Calculated properties

| Formula | Space group | Case | Functional | Remark | Result | experiment |
|---|---|---|---|---|---|---|
| SbTeI | C2/m | - | rev-vdW-DF2 | - | average volume per atom 35.5 Å³ per atom | volume = 34.63 Å³/atom (diffraction) |
| ordered Mg0.5Hg0.5SiP2 | I-4 | - | G₀W₀@r2SCAN (with r2SCAN's spin-orbit coupling added) | - | theoretical G0W0+SOC direct band gap 2.33 eV; theoretical energy difference between the lowest direct and fundamental quasiparticle gaps (G₀W₀ including spin–orbit coupling) 0.02 eV | - |
| O4 Pd3 Pr1 | Pm-3n | - | HSE | 4f levels left out | theoretical energy band gap 0.00 eV | - |
| Sb2AsSe2 | C2/m | - | r2SCAN+D4 | - | r2SCAN Boltzmann-transport lattice thermal conductivity κ_l along the best-conducting direction at room temperature 3.51 W/m·K | - |
| β-FeB | Pnma | - | r²SCAN | - | crystallographic density D_x 6.81 g/cm^3; decomposition energy (negative if stable) 20 meV atom⁻¹; total DOS at the Fermi energy 0.42 per eV per atom | density = 6.75 g/cm³ |
| Er1 Mg5 Rh6 | Cmmm | - | r²SCAN | - | enthalpy of formation -0.59 eV per atom | - |
| Sc4Bi3Se | Cmmm | - | r2SCAN+rVV10 | - | average volume per atom 25.1 Å³ per atom | - |
| Ba10 Bi4 O3 | I4/mmm | - | Ziman's formula (on r2SCAN's electron-phonon coupling, with PBEsol's spin-orbit correction) | - | phonon-limited TCR at room temperature 0.346 % per K | - |
| Mo1 O12 Sc6 (0001) | R-3 | - | r2SCAN+rVV10 | - | ionization potential 6.99 eV | - |
| TiW2Re | Immm | - | r²SCAN | - | enthalpy of formation -0.24 eV per atom | - |
| Al4 Co2 Mn1 | R-3m | u: 0.1, j: 0.0, double counting: fixed, kelvin: 600, wavelength: 365 | r2SCAN+DMFT at 600 K with U = 0.1 eV, J = 0 eV and a fixed double counting | - | E_g from paramagnetic DMFT optics 0.0 eV; 365 nm optical reflectivity within DMFT 35 %; α_DMFT(λ = 365 nm) 61.9 per μm; optical spectral weight ratio SW_DMFT/SW_band (0.5 eV cutoff) 100 %; DMFT-calculated solar-weighted absorptance of the optically smooth metal 45 %; DMFT luminous transmittance of a 10 nm thick metallic film 36 % | - |
| Ba2 O3 Sr1 (1 0 3) | Immm | - | r2SCAN+rVV10 | - | surface energy γ 0.58 J/m^2 | - |
| Ga1 O3 Sn1 | P-31m | - | full matrix elements in PBEsol, on HSE06's bands | - | μ_e from full e–ph matrix elements 210 cm²/Vs | - |
| Tl2SeBr4Cl2 | I4/mmm | - | HSEsol, of the electrons alone, at long wavelengths | - | refractive index anisotropy (Δn) 0.109; refractive index (RI) 2.261 | - |
| Ge1 Mn7 N2 | P4/mmm | - | r²SCAN | - | bulk modulus B_0 108 GPa | - |
| beta-BaCu2S2 | - | - | r²SCAN | - | theoretical energy band gap 0.74 eV | BaCu2S2 (phase not stated): band gap = 2.3 eV |